First-principles data

At the AM05 level, Hf2RuCu (space group Fm-3m) shows a volume of 16.4 Å³/atom.
According to r2SCAN, β-Si3N4 (ε_[11-20] = -1.5%, uniaxial) has a volume of 10.3 Å³/atom. Measurements on unstrained Si3N4 (P63/m) find a volume of 10.39 Å³/atom (200 K, diffraction).